Computed values

1. Al₅Sb₃Se₃ (Pmm2): LDA calculated VBM–CBM gap 0.56 eV
2. InAl₂GaPSb₃ (Cm): GGA-PBEsol compression modulus 56 GPa
3. CdSnGe₂O₆ (R3): r²SCAN (remark: doubtful: it includes the strain energy of another functional's geometry) enthalpy of formation -1.56 eV per atom
4. Y₂CuIn (Fm3̄m): PET-OMat-S (machine-learned potential) V/N 24.2 Å³/atom
5. B4 ZnO, +1% uniaxial strain along [11-20]: PET-OMat-S (machine-learned potential) V/N 12.5 Å³/atom; vs observed: unstrained ZnO (P63mc): volume = 11.90 Å³/atom (293 K, diffraction)
6. Sr₃Sc₂O₇ (I4/mmm): MACE-MPA-0 (machine-learned potential) (remark: without LO-TO splitting) highest Γ-point phonon frequency 539 cm-1
7. Cs₂GeF₂Cl₄ (I4/mmm), at 1 GPa: r²SCAN (remark: without LO-TO splitting) highest Γ-point phonon frequency 584 cm-1
8. PdPtZn₁₀ (C2/m): GGA-PBEsol V/N 13.7 Å³/atom
9. TeS₂ (C2), +2.25% shear strain between [001] and [010]: r2SCAN+D3(BJ) (remark: doubtful: it relaxed to a cell whose proportions differ from the given one's by over 8%) calculated VBM–CBM gap 1.33 eV
10. Cu₂In₄SbAsTe₄ (C222): LDA V/N 29.7 Å³/atom
11. Mg₅PdSn (P4/mmm): HSE06 V/N 21.2 Å³/atom
12. Ga4P2AsSb (P3m1), +2% uniaxial strain along [1-100], other dimensions held: GFN1-xTB (tight binding) E_strain 2.941 meV atom⁻¹, longitudinal stress in uniaxial tension (+) or compression (−) 1.946 GPa
13. RhAsTe (P2₁3): GGA-PBEsol enthalpy of formation -0.50 eV per atom
14. CdZrF₆ (Fm3̄m): r²SCAN density 3.480 g/cm3, average distance from each atom to its closest neighbor 2.039 Å, a 8.464 Å, ⟨d⟩ from the Zr site to its 6 NNs 2.013 Å
15. Y₂Ni₂Te (P6̄m2), -2% biaxial strain in the (0001) plane: r²SCAN a 3.944 Å, unit cell dimension c 8.053 Å, density 6.473 g/cm3, average distance from each atom to its closest neighbor 2.714 Å, shortest Te nearest-neighbour distance 3.150 Å, longest center-to-vertex distance in the Te coordination polyhedron 3.150 Å
16. NbTaS₃Te (P3m1), on the lattice of NbVS3Te: MS-B86bl average DOS within approximately ±0.2 eV of the Fermi level 0.973 states/eV per atom
17. Ag3NbSe3Te (R3m): GGA-PBEsol static εr 7.0
18. NbVPd2 (P4/mmm): r²SCAN average DOS within approximately ±0.2 eV of the Fermi level 0.862 states/eV per atom
19. perovskite KZnF₃, at 15 GPa: HSE06+BSE EB of the lowest-lying direct exciton 1.742 eV, excitation energy of the lowest-lying bright excitonic state 8.130 eV, BSE refractive index at 589 nm 1.565; vs observed: KZnF3 (Pm-3m) at ambient pressure: refractive index = 1.53 (at 589 nm)
20. Pd₈TeS (P4̄), -0.8% biaxial strain in the (001) plane: HSE12s calculated VBM–CBM gap 0.00 eV
21. BeCd₃S₂Se₂ (R3m), +1% biaxial strain in the (10-10) plane: r²SCAN unit cell dimension c 40.90 Å, density 4.848 g/cm3, average distance from each atom to its closest neighbor 2.421 Å, shortest Cd nearest-neighbour distance 2.527 Å, longest center-to-vertex distance in the Cd coordination polyhedron 2.641 Å, strain perpendicular to the (101̄0) plane -1.103 %
22. Bi3GaSe6 (R3m): DD-r2SCANH+SOC (remark: doubtful: the k-points may have missed a band edge, or a crossing of bands) calculated VBM–CBM gap 0.38 eV
23. CuInSiGeO6 (R3): GGA-PBEsol compression modulus 187 GPa
24. Pd2AuSbSn (P3m1): HSE06 average DOS within approximately ±0.2 eV of the Fermi level 0.319 states/eV per atom
25. Fe₃SnAl₂ (P4/mmm): HSE06 calculated VBM–CBM gap 0.00 eV
26. Sn₂Pb₃Si₃ (Cmm2): r²SCAN V/N 30.9 Å³/atom
27. CsAu₂F₃ (Immm): HSE06 (remark: doubtful: it relaxed to a cell whose proportions differ from the given one's by over 8%) enthalpy of formation -1.15 eV per atom
28. BaPdO₃ (C2/m): vdW-DF (remark: without LO-TO splitting) highest Γ-point phonon frequency 541 cm-1
29. C2BiO3 (C2/m): HSE06+D3 a 10.14 Å, b 7.908 Å, unit cell dimension c 4.313 Å, density 5.439 g/cm3, average distance from each atom to its closest neighbor 1.534 Å, conventional unit cell angle β 97.01 °
30. TaNb₂Rh₃ (P4/mmm): GGA-PBEsol compression modulus 249 GPa
31. Ag₃SO₄F (P4̄3m): LDA calculated VBM–CBM gap 0.39 eV
32. ErCoCu (Imma): GGA-PBEsol density 10.78 g/cm3, average distance from each atom to its closest neighbor 2.632 Å, a 4.962 Å, b 4.989 Å, unit cell dimension c 7.213 Å, ⟨d⟩ from the Cu site to its 6 NNs 2.506 Å